DFT results

At the DFT (r2SCAN) level, PbZrO₃ (lead(II) zirconate) (space group Amm2) (biaxial ε_∥ = -0.8%, (010) plane) shows a volume per atom of 14.5 Å³ per atom. In the lab, unstrained PbZrO3 (Amm2) shows a volume of 14.36 Å³/atom (diffraction). According to HSE06+D3(BJ), Ga₃InSe₄ (space group P3m1) (biaxial ε_∥ = -2%, (0001) plane) has a calculated E_g (direct) of 1.856 eV. According to DFT (PBEsol), Ga2NSb (space group Cm) has a density of states within about 0.4 eV of the Fermi energy of 0.197 states/eV per atom. According to DFT-LDA, Zr₂BiKO₆ (space group C2/m) has a conduction-band effective mass of 1.23 m₀. At the DFT (PBEsol) level, GaInO₃ (space group R3̄) (under 8 GPa pressure) shows a volume per atom of 10.8 Å³ per atom. Experimentally, GaInO3 (P63/mmc) at ambient pressure has a volume of 11.42 Å³/atom (diffraction). According to rVV10, SnGeSi₄N₈ (space group Pm) (remark: doubtful) has a harmonic average of the effective mass of holes over crystal directions of 1.637 m₀. According to DFT (PBE), TaNbN2 (space group Pmm2) has a θ_D from elastic constants of 662.3 K. At the revTPSS level, TiZrN₂ (space group P4/mmm) (remark: doubtful: it includes the strain energy of another functional's geometry) shows a relative energy E_rel (reference: C2/m structure) of 17.45 meV/atom. According to DFT (r2SCAN), BaPCl (space group Cc) has a volume per atom of 31.2 Å³ per atom. According to DFT-LDA, AlBNAs (space group R3m) has a calculated E_g (direct) of 0.617 eV. According to WC, CuAlTe₂ (copper aluminium ditelluride) (space group Amm2) (remark: doubtful: it includes the strain energy of another functional's geometry) has an E_form of -0.09 eV per atom. According to MACE-MPA-0 (machine-learned potential), In₃Cl₂I (space group P6̄m2) has an elastic tensor component C11 of 17.99 GPa, an elastic tensor component C12 of 21.19 GPa, an elastic tensor component C13 of 15.76 GPa, an elastic tensor component C33 of 30.86 GPa and an elastic tensor component C44 of 4.98 GPa.